First-principles data

Measurements on Zr3Au (Pm-3n) find a volume of 20.64 Å³/atom (diffraction). When Zr$_{3}$Au intermetallic (space group P4/mmm, No. 123) is calculated with PBEsol, the average volume per atom is 20.8 Å³ per atom.